DFT results

* Li2CdSnS4 (space group I-42m): RS-DDH computed E_g^dir 3.438 eV; vs experimental value: Li2CdSnS4 (orthorhombic, Pmn21): band gap = 3.26 eV
* trigonal MgHg₇SSe₇ (space group P3m1, no. 156), with the lattice vectors of MgCd₇SSe₇: HSE06 computed E_g^dir 0.164 eV
* Pb4SnTe5 (space group R-3m): HSE06 computed E_g^dir 0.978 eV; vs experimental value: Pb0.8Sn0.2Te (alloy, Fm-3m): band gap = 0.21 eV (300 K, p-type, electrolyte contact, near-surface region, capacitance-voltage extrapolation)
* trigonal BiSCl (space group P3m1, no. 156): HSE06+D3(BJ) computed E_g^dir 2.317 eV; vs experimental value: BiSCl (Pnma): band gap = 1.89 eV (experimental value quoted from Springer Materials)
* orthorhombic Cs₂Pd₂PtSe₄ (space group Fmmm, no. 69), -0.75% (010) biaxial strain: HSE06 computed E_g^dir 2.069 eV
* KLiCdS2 (space group P2/c): DSH+SOC computed E_g^dir 3.989 eV
* orthorhombic CsHSe (space group Ama2, no. 40): HSE06 computed E_g^dir 3.800 eV
* cubic Na₃TeF (space group Pm-3m, no. 221), at a pressure of 2 GPa: AM05 computed E_g^dir 2.773 eV
* MgIn2ZrN4 (space group I-42m): LDA computed E_g^dir 1.938 eV
* C40 CrSi2 (space group P6222): GW (G₀W₀@HSE06) computed E_g^dir 1.065 eV; vs experimental value: smallest direct gap = 0.67 eV (optical absorption)
* trigonal BaInSiH (space group P3m1, no. 156): vdW-DF-C09 computed E_g^dir 0.702 eV
* TiAuGa (space group F-43m): HSE06 computed E_g^dir 1.389 eV, G_H 54.01 GPa, polycrystalline Young's modulus (Hill) 142.9 GPa, elastic stiffness coefficient c11 176.7 GPa, elastic stiffness coefficient c12 113.1 GPa, elastic stiffness coefficient c44 77.08 GPa
* AlSb, under +2.25% shear between [110] and [001]: GW (G₀W₀@r2SCAN) computed E_g^dir 2.419 eV; vs experimental value: unstrained AlSb (zincblende, F-43m): smallest direct gap = 2.22 eV (298 K, electroreflectance)
* trigonal Pb₃Hf₂SnO₉ (space group P3m1, no. 156): HSE06 computed E_g^dir 4.206 eV
* CsKAg2O4 (space group C2), -3% biaxial strain in the (001) plane: PBEsol computed E_g^dir 1.449 eV
* tetragonal Hf₂N₂O (space group I4/mmm, no. 139): r2SCAN computed E_g^dir 2.672 eV
* orthorhombic SeOF₂ (space group Pca2₁, no. 29), at a pressure of 4 GPa: r2SCAN0 computed E_g^dir 6.085 eV
* trigonal ordered AlP₀.₅As₀.₅ (space group P3m1, no. 156): DD-PBE0 computed E_g^dir 2.603 eV
* hexagonal KYO₂ (space group P6₃/mmc, no. 194): SCAN+rVV10 computed E_g^dir 4.844 eV
* antiperovskite Li₃OI: LC-ωPBE computed E_g^dir 10.55 eV
* monoclinic SrMg₃SnN₄ (space group Cm, no. 8): HSE06 computed E_g^dir 2.122 eV
* cubic TaRuAs (space group F-43m, no. 216): HSE12s computed E_g^dir 1.716 eV
* tetragonal Sc₂InN₃ (space group I4/mmm, no. 139): evGW0@PBEsol computed E_g^dir 1.742 eV
* 4H-SiC (space group P63mc), -0.5% biaxial strain in the (11-20) plane: r2SCAN computed E_g^dir 3.792 eV; vs experimental value: unstrained SiC (3C, F-43m): smallest direct gap = 6.0 eV (298 K)